First-principles data

At the PBEsol level, monoclinic Cu2GeS3 (space group No. 9) ((010) plane strained biaxially by +0.5%) shows a mean atomic volume of 18.0 Å³ per atom. According to HSE06, YZn4Ag (space group No. 216) (using the YPd4Ag cell parameters) has a calculated bandgap energy of 0.00 eV. Experimentally, unstrained PbS (Fm-3m) has a highest zone-centre phonon of 65.04 cm⁻¹ (300 K, zone-centre TO phonon). According to r2SCAN+rVV10, galena (PbS) (space group No. 225) (sheared by +3% between the [110] and [001] axes) (remark: without LO-TO splitting) has a highest phonon wavenumber at q = 0 (without LO–TO splitting) of 71 1/cm. According to PBEsol, LaIn (space group Cmcm) has a mean atomic volume of 31.6 Å³ per atom. According to DD-r2SCANH, GaAl2P3 (space group No. 156) (uniaxial strain ε = -0.8% along [0001]) has a calculated minimum vertical band gap of 3.073 eV. According to r²SCAN, AuAgSn4 (space group P2/m) has a minimum optical phonon frequency ω_min at the Γ point (imaginary modes negative) of 27.75 1/cm. As measured, unstrained NbS2 (phase not stated) has a band gap of 0 eV (a metal, no gap). At the LDA (VWN) level, 3R-NbS2 ((0001) plane strained biaxially by +1%) shows a calculated bandgap energy of 0.00 eV. At the rVV10 level, HfSnS2Se2 (space group No. 8) (uniaxially strained by -4.5% along [001], zero transverse strain) shows an average DOS within approximately ±0.2 eV of the Fermi level of 0.218 states/eV per atom, a strain energy of 14.10 meV/atom and a tension-positive uniaxial stress of -4.213 GPa. At the HSE06 level, Rh2PdZn3 (space group No. 123) shows a mean atomic volume of 13.6 Å³ per atom. According to LAK, K2CdBr2Cl2 (space group No. 12) (-2.25% (001) biaxial strain, out-of-plane dimension fixed) has a calculated minimum vertical band gap of 4.475 eV. At the PBEsol level, Li6H5F (space group No. 12) shows a heat of formation of -0.86 eV per atom. According to HSE06, Cu2TlGaSe4 (space group No. 121) (remark: doubtful: the gap is so narrow that the bands may be inverted) has an effective mass of electrons of 0.04 m_0. At the WC level, Rb2LuGaBr6 (space group No. 148) (remark: doubtful) shows a harmonic average of the effective mass of holes over crystal directions of 0.779 m_0. According to PBEsol, Y6Pd2LiHg3 (space group No. 107) has a mean atomic volume of 23.2 Å³ per atom. According to PBEsol, Ba2Au2Ag2SnGe3 (space group No. 5) has a heat of formation of -0.49 eV per atom. According to r²SCAN, Ca5Se4Te (space group I4/m) (-3% biaxial strain in the (001) plane) has a minimum optical phonon frequency ω_min at the Γ point (imaginary modes negative) of 75.10 1/cm, a relative permittivity εr (electronic contribution, averaged over directions) of 5.391, a mean long-wavelength refractive index of 2.322 and an optical birefringence (extraordinary minus ordinary) of -0.023. According to r²SCAN, MgGa2O4 (space group No. 63) has a mean atomic volume of 9.4 Å³ per atom. According to PBEsol, Pb3Ge2SeTe4 (space group No. 160) has a harmonic average of the effective mass of holes over crystal directions of 0.082 m_0. At the SG4 level, PdAuCuSn (space group No. 2) shows an average DOS within approximately ±0.4 eV of the Fermi level of 0.422 states/eV per atom. At the r²SCAN level, CoSn2 (space group I4/mcm) (+2.4% uniaxial strain along [100], other dimensions held) shows a minimum optical phonon frequency ω_min at the Γ point (imaginary modes negative) of 94.72 1/cm. At the PBEsol level, magnetite (Fe3O4) (pressure: 10 GPa) (remark: doubtful: the run may have ended in a false, metastable or unconverged electronic or spin state) shows a minimum optical phonon frequency ω_min at the Γ point (imaginary modes negative) of 169.8 1/cm. At the BEEF-vdW level, K2GeClBr3 (space group No. 71) (remark: without LO-TO splitting) shows a highest phonon wavenumber at q = 0 (without LO–TO splitting) of 123 1/cm. At the PBEsol level, Zn6S5Te (space group No. 156) shows a minimum optical phonon frequency ω_min at the Γ point (imaginary modes negative) of 31.39 1/cm, a κl,avg (300 K) of 11.44 W m-1 K-1, a lattice thermal conductivity κ⊥ (normal to c) at 300 K of 13.42 W m-1 K-1 and an average lattice thermal conductivity of the isotopically pure crystal at 300 K of 12.08 W m-1 K-1. At the r²SCAN level, Pb3CdTe4 (space group No. 47) ((001) plane strained biaxially by +2%) shows a strain energy of 6.771 meV/atom and an average in-plane stress (σxx + σyy)/2 (tensile > 0) of 1.583 GPa. According to LDA, Pd4NiAu (space group No. 123) (remark: doubtful) has a net spin moment of 0.23 Bohr magnetons per atom. At the r²SCAN level, Sc3AgGa5 (space group No. 189) shows a mean atomic volume of 17.8 Å³ per atom. At the r2SCAN0 level, anti-Ruddlesden-Popper Ca4Sb2O (space group No. 139) shows a calculated bandgap energy of 2.48 eV. According to LDA, Ti3AuZn2 (space group No. 99) has an average DOS within approximately ±0.2 eV of the Fermi level of 0.652 states/eV per atom. In experiments on CsTaN2 (Fd-3m), the band gap is 2.2 eV (powder, diffuse reflectance). At the r²SCAN level, filled β-cristobalite-type CsTaN2 shows a calculated minimum vertical band gap of 2.539 eV. According to LDA, V2NiPd5 (space group No. 139) has an average DOS within approximately ±0.4 eV of the Fermi level of 1.086 states/eV per atom, a spin polarization ratio near the Fermi energy of 71.02 % and a maximum local spin moment of 1.185 Bohr magnetons. At the N12 level, BaLa2Zn3 (space group P4/mmm) shows an average DOS within approximately ±0.2 eV of the Fermi level of 0.939 states/eV per atom. At the optPBE-vdW level, PbCd5Se6 (space group No. 146) shows a calculated minimum vertical band gap of 1.086 eV.